DFT results

tetragonal CaTiO3 in #99 / GW (G0W0 from PBE) / calculated bandgap energy: 3.99 eV; vs measured: CaTiO3 (Pnma): band gap = 3.4 eV (n-type)
MoSeTe, two-dimensional (2D) nanosheet / HSE (remark: doubtful: the step to a band edge, which was taken from another method's bands, may not hold here) / calculated bandgap energy: 0.30 eV
monoclinic B6P5N in #8, +1.5% shear strain between [100] and [010] / HSE06@PBE / calculated bandgap energy: 2.01 eV
rhombohedral ZrGe2N4 in #160 / rSCAN / calculated bandgap energy: 1.31 eV
cubic perovskite BaZrO3, -1.2% uniaxial strain along [111] / HSE06@PBE / calculated bandgap energy: 4.96 eV; vs measured: unstrained BaZrO3 (Pm-3m): band gap = 5.02 eV (powder, diffuse reflectance)
PbCdBr4, two-dimensional (2D) nanosheet, +1% biaxial strain in its plane / HSE / calculated bandgap energy: 4.01 eV
YI3, two-dimensional (2D) nanosheet / GGA-PBEsol / calculated bandgap energy: 3.08 eV
trigonal WMo3S4Se4 in #156, +2% biaxial strain in the (0001) plane / PBE0@PBE / calculated bandgap energy: 1.27 eV
monoclinic GeC2O6 in #5 / HSE / calculated bandgap energy: 6.17 eV
trigonal Pb3S2Se in #164, -3% biaxial strain in the (0001) plane, other dimensions held / GGA-PBEsol / calculated bandgap energy: 0.00 eV
moschelite (HgI) in #139, +0.75% uniaxial strain along [100] / LAK / calculated bandgap energy: 1.86 eV; vs measured: HgI (I4/mmm): band gap = 2.37 eV (at 300 K, by optical absorption, on a single crystal)
trigonal CoAgCuPd in #156, +2.4% biaxial strain in the (0001) plane / GGA-PBEsol / calculated bandgap energy: 0.00 eV
monoclinic In3SbSe3Te3 in #6, on the lattice of Bi3SbSe3Te3 / HSE03 / calculated bandgap energy: 0.00 eV
alpha-Si3N4, -1% biaxial strain in the (0001) plane / GGA-PBE / calculated bandgap energy: 4.84 eV; vs measured: unstrained Si3N4 (P31c): optical gap = 5.6 eV (powder, diffuse reflectance edge)
rhombohedral ordered Ge1.5Si1.5N4 in #166 / LDA / calculated bandgap energy: 2.40 eV
orthorhombic GeMoO5 in #31, -1.5% uniaxial strain along [010] / GGA-PBEsol / calculated bandgap energy: 0.00 eV
hexagonal YAlO3 in #194 / LDA / calculated bandgap energy: 3.82 eV
trigonal CdZn3S2Se2 in #156 / HSE / calculated bandgap energy: 2.27 eV
ferroelectric NaNO2, -2.4% biaxial strain in the (100) plane / GGA-PBEsol / calculated bandgap energy: 2.40 eV; vs measured: unstrained NaNO2 (Imm2): optical gap = 3.14 eV (293 K)
orthorhombic ordered GaP0.75As0.25 in #25 / GW (G0W0 from PBE) / calculated bandgap energy: 1.87 eV; vs measured: GaP0.75As0.25 (alloy, F-43m): band gap = 2.12 eV (300 K, indirect, single-crystal epitaxial film, optical measurement)
cubic In2O in #224 / HSEsol / calculated bandgap energy: 0.00 eV
monoclinic Mn5S8 in #12 / RPBE / calculated bandgap energy: 0.00 eV
rhombohedral Sn5Ge4C in #160 / GGA-PBE / calculated bandgap energy: 0.00 eV
monoclinic InGaScAlO6 in #8, +1.5% uniaxial strain along [010] / GGA-PBEsol / calculated bandgap energy: 2.44 eV